Calculated properties

At the MEAM (force field) level, fcc palladium (-3% biaxial strain in the (001) plane) shows a volume per atom of 14.5 Å^3/atom. As measured, unstrained Pd (Fm-3m) has a volume of 14.71 Å³/atom (diffraction).

According to DFT (PBE), cubic boron nitride (+3% uniaxial strain along [110]) has an E_strained − E_unstrained of 13.38 meV atom⁻¹ and an axial stress under uniaxial loading (tensile positive) of 24.02 GPa.

According to HSE06@PBE, cubic zinc telluride (ZnTe) [F-43m] (at 3 GPa) has a calculated minimum direct band gap of 2.498 eV. In the lab, ZnTe (F-43m) at ambient pressure shows a band gap of 2.2 eV (approximate).

According to DFT (PBEsol), cubic lithium antimonide (Li3Sb) [Fm-3m] (+1.6% uniaxial strain along [110]) has a volume per atom of 17.2 Å^3/atom. Experimentally, unstrained Li3Sb (Fm-3m) has a volume of 17.75 Å³/atom (diffraction).

According to r2SCAN meta-GGA, hexagonal vanadium monoselenide (VSe) [P6_3/mmc] (on the lattice of NiSe) has a DOS within ~0.2 eV of EF of 0.316 states/eV per atom, a ⟨vF⟩ of 4.806 10⁵ m/s, a near-EF spin polarization of 29.36 % and a highest spin moment of any atom of 1.850 Bohr magnetons.

According to PW91, trigonal lanthanum(III) selenide (La2Se3) [P-3m1] has a volume per atom of 30.8 Å^3/atom.

At the PET-OMAD-S (machine-learned potential) level, bcc niobium shows a volume per atom of 17.5 Å^3/atom. In experiments on it, the volume is 17.98 Å³/atom (diffraction).

At the DFT (PBEsol) level, tetragonal LiBSiO4 [I-4] shows a calculated Eg of 6.46 eV.

At the PBE+D3 level, rhombohedral AlBN2 [R3m] (remark: doubtful) shows a directional harmonic mean hole mass ⟨1/mh*⟩⁻¹ of 0.692 mₑ.

According to r2SCAN meta-GGA, tetragonal Ca2ZnAs2 [I4/mmm] has a directional harmonic mean hole mass ⟨1/mh*⟩⁻¹ of 0.375 mₑ.

At the DFT (PBEsol) level, trigonal Pb3Se2Te [P-3m1] shows an E_f of -0.48 eV/atom.

At the DFT (PBEsol) level, RuOs3Al8 [Immm] shows an E_f of -0.58 eV/atom.

According to DFT (PBEsol), tetragonal titanium diantimonide (TiSb2) [I4/mcm] (+0.5% biaxial strain in the (001) plane) has a length of lattice vector a of 6.668 Å, a c-axis length of 5.690 Å, a density of 7.650 g cm⁻³, an average distance from each atom to its closest neighbor of 2.871 Å, a smallest first-neighbour distance of antimony of 2.883 Å and a maximum distance from Sb to its first-shell neighbors of 2.902 Å. Measurements on unstrained TiSb2 (CuAl2 type (C16), I4/mcm) find a = 6.65, c = 5.8 Å.

At the DFT (PBEsol) level, rhombohedral germanium carbide (GeC) [R-3m] shows a bulk modulus B0 of 163 GPa.

According to DFT (PBEsol), cubic carbon (C) [Fd-3m] (at 20 GPa) has an average κL at room temperature of 2834 W/(m·K) and a mean κ_lat of the monoisotopic crystal at room temperature of 3808 W/(m·K). In experiments on C (diamond, Fd-3m) at ambient pressure, the thermal conductivity is 2000 W/(m K) (type I).

At the r2SCAN meta-GGA level, tetragonal Ta2RuAl5 [P4/mmm] shows a density of 7.999 g cm⁻³, an average distance from each atom to its closest neighbor of 2.711 Å, a length of lattice vector a of 3.834 Å, a c-axis length of 8.443 Å and an average of the 12 shortest interatomic distances from the Ta site of 2.805 Å.

According to SevenNet-0 (machine-learned potential), AlB2N2P [I-4m2] (remark: doubtful: it relaxed to a cell whose proportions differ from the given one's by over 8%; without LO-TO splitting) has a maximum zone-center phonon frequency (no LO-TO splitting) of 803 cm^-1.

At the PET-MAD-S 1.6 (machine-learned potential) level, α-diplatinum silicide (-1.5% biaxial strain in the (001) plane) (remark: without LO-TO splitting) shows a maximum zone-center phonon frequency (no LO-TO splitting) of 326 cm^-1.

According to optB88-vdW, δ-hafnium nitride (+3% biaxial strain in the (001) plane) has a volume per atom of 12.3 Å^3/atom. When unstrained HfN (Fm-3m) is measured, the volume is 11.53 Å³/atom (diffraction).

According to DFT (PBEsol), orthorhombic strontium chloride (SrCl2) [Pnnm] has an arithmetic mean of the Voigt and Reuss shear moduli of 7.02 GPa, an aggregate Young's modulus Y (VRH) of 17.47 GPa, a Poisson's ratio νH in the Hill approximation of 0.245, a polycrystalline P-wave velocity of 2.743 km s⁻¹ and a polycrystalline transverse sound velocity of 1.593 km s⁻¹. When SrCl2 (fluorite, Fm-3m) is measured, the shear modulus is 14.34 GPa (single crystal, 300 K, isotropic Hill average from single-crystal elastic constants, ultrasonic pulse), the Poisson's ratio is 0.313 (single crystal, 300 K, isotropic Hill average from single-crystal elastic constants, ultrasonic pulse), the longitudinal speed of sound is 4.284 km/s (298 K, isotropic Hill average from single-crystal constants, Brillouin scattering elastic constants) and the transverse speed of sound is 2.173 km/s (single crystal, 298 K, isotropic Hill average from single-crystal elastic constants, Brillouin scattering).

At the PET-OMAD-S (machine-learned potential) level, half-Heusler zirconium nickel tin [F-43m] shows an arithmetic mean of the Voigt and Reuss shear moduli of 69.67 GPa, an aggregate Young's modulus Y (VRH) of 176.3 GPa, a second-order elastic constant C11 of 238.1 GPa, a second-order elastic constant C12 of 69.01 GPa, a second-order elastic constant C44 of 61.20 GPa and a Poisson's ratio νH in the Hill approximation of 0.266. When ZrNiSn (F-43m) is measured, the shear modulus is 85 GPa (half-Heusler, isotropic polycrystal, printed as c44, RUS), the Young's modulus is 214 GPa (half-Heusler, polycrystal, PECS sintered, RUS) and the Poisson's ratio is 0.249 (half-Heusler, polycrystal, hot-pressed).

According to PBE+D3, tetragonal rubidium superoxide (RbO2) [I4/mmm] has a bulk modulus B0 of 18 GPa.

According to DFT (PBEsol), alpha-lithium aluminate has a static dielectric constant of 11.3.

According to vdW-DF-cx, rutile tin dioxide (at 1.5 GPa) has a conduction-band effective mass of 0.13 mₑ. Experiment gives SnO2 (P42/mnm) at ambient pressure an electron mass of 0.3 m_e (density-of-states).

At the DFT (PBE) level, tetragonal yttrium dicarbide [I4/mmm] shows a lowest optical phonon frequency at Γ (imaginary shown as negative) of 320.1 cm^-1.

At the HSE06 hybrid DFT level, cubic cadmium selenide [F-43m] (at 2 GPa) shows a calculated minimum direct band gap of 1.321 eV. In the lab, CdSe (sphalerite, F-43m) at ambient pressure shows a band gap of 1.7 eV (300 K, direct).

At the DFT (PBEsol) level, Ba [Fm-3m] shows a volume per atom of 58.5 Å^3/atom. As measured, Ba (Im-3m) has a volume of 63.44 Å³/atom (300 K, diffraction).

At the DFT (PBE) level, PdTe2 [P-3m1] shows a DOS within ~0.2 eV of EF of 0.491 states/eV per atom and a ⟨vF⟩ of 6.356 10⁵ m/s.

At the SevenNet-l3i5 (machine-learned potential) level, D022 titanium trialuminide (+0.75% biaxial strain in the (001) plane) shows a lowest optical phonon frequency at Γ (imaginary shown as negative) of 172.9 cm^-1.

At the GW (G0W0@LDA) level, InAlP2 [P-4m2] (-3.6% uniaxial strain along [100]) shows a calculated minimum direct band gap of 2.205 eV. As measured, In0.5Al0.5P (zincblende random alloy, F-43m) has a smallest direct gap of 2.6 eV (film, low-temperature optical absorption).

At the DFT (PBEsol) level, cubic strontium fluoride [Fm-3m] shows a length of lattice vector a of 5.751 Å, a density of 4.387 g cm⁻³, an average distance from each atom to its closest neighbor of 2.490 Å, a smallest first-neighbour distance of fluorine of 2.490 Å and a maximum distance from F to its first-shell neighbors of 2.490 Å. Experimentally, SrF2 (Fm-3m) has a = 5.78 Å and a density of 4.277 g/cm³ (cubic, single crystal, 300 K).

According to PET-OMAD-S (machine-learned potential), tetragonal Mg4PbSi [P4/mmm] has an arithmetic mean of the Voigt and Reuss shear moduli of 30.60 GPa, an aggregate Young's modulus Y (VRH) of 74.83 GPa, a maximum phonon frequency at Γ (simulation cell) of 294.9 cm^-1, an enthalpy of mixing ΔH_mix from the Fm-3m end members Mg2Pb and Mg2Si of 20.16 meV atom⁻¹, a Poisson's ratio νH in the Hill approximation of 0.223 and a polycrystalline P-wave velocity of 4.695 km s⁻¹.